Calculated properties

Hf2Se3S, sheet; PET-OMAD-S (machine-learned potential) (remark: doubtful: the cell and its end members may not have kept one structure); mixing enthalpy ΔH_mix with respect to HfSe2 and HfS2 in the same 2D structure: 0.126 meV/atom
rhombohedral SnP3 (R-3m), neutral vacant P site, phosphorus-rich, 32 atoms/cell; DFT (LDA); formation enthalpy: 1.42 eV
B2 CoAl (Pm-3m), Ru substituting for Al, 1 in 16; DFT-PBEsol; substitution energy E_sub: 2.67 eV
γ-CuTi-type AgZr (001), 13.1-Å-thick slab; DFT (LDA) (remark: doubtful: it includes the strain energy of another functional's geometry); surface energy σ: 2.57 J m-2
monoclinic Mo4S3Te5 (Pm), neutral vacant Te site (site 1 of 5), 24-atom supercell; rev-vdW-DF2; mean radial shift ⟨Δr⟩ of the defect's first neighbours (negative if inward): -0.054 Å; largest atomic shift in the host crystal: 0.062 Å
EuCd2As2 (P-3m1); DFT-PBE; lattice constant a: 4.508 Å; unit cell dimension c: 7.253 Å; calculated density: 6.851 g/cm^3; ⟨dNN⟩: 2.829 Å; shortest interatomic distance: 2.753 Å [experimental value: a = 4.441, c = 7.325 Å (trigonal, CaAl2Si2-type, single crystal, 300 K, single-crystal X-ray diffraction)]
CdZn2SSe2 (P3m1), (11-20) surface, 8.1 Å film; SevenNet-l3i5 (machine-learned potential); surface energy σ: 0.34 J m-2
monoclinic ZrSnGe2Si2N8 (Pm), neutral Si-on-Ge antisite defect (site 2 of 2), supercell size: 28 atoms, reference: pure elements; DFT (LDA); formation enthalpy: -2.15 eV
rhombohedral CrCuS2 (11-20) (R3m), 6.9-Å-thick slab; DFT-PBEsol; max. atomic spin moment ms: 2.599 Bohr magnetons
tetragonal Si2SnGe (P-4m2); PET-OMAD-S (machine-learned potential); bulk modulus: 66 GPa
monoclinic GeSiO4 (001) (P21), 7.0-Å-thick slab; DFT-PBEsol; ionization potential (IP): 8.07 eV
TlPF6 (R-3m), Pb substituting for Tl, under -1% of biaxial strain in the (0001) plane (on the ordered crystal's own axes), 1 in 4; DFT-PBEsol; unit cell dimension c: 15.34 Å; mean dopant–neighbour distance over the 12 closest atoms: 3.127 Å; per-atom volume change ΔV/V0: 2.959 %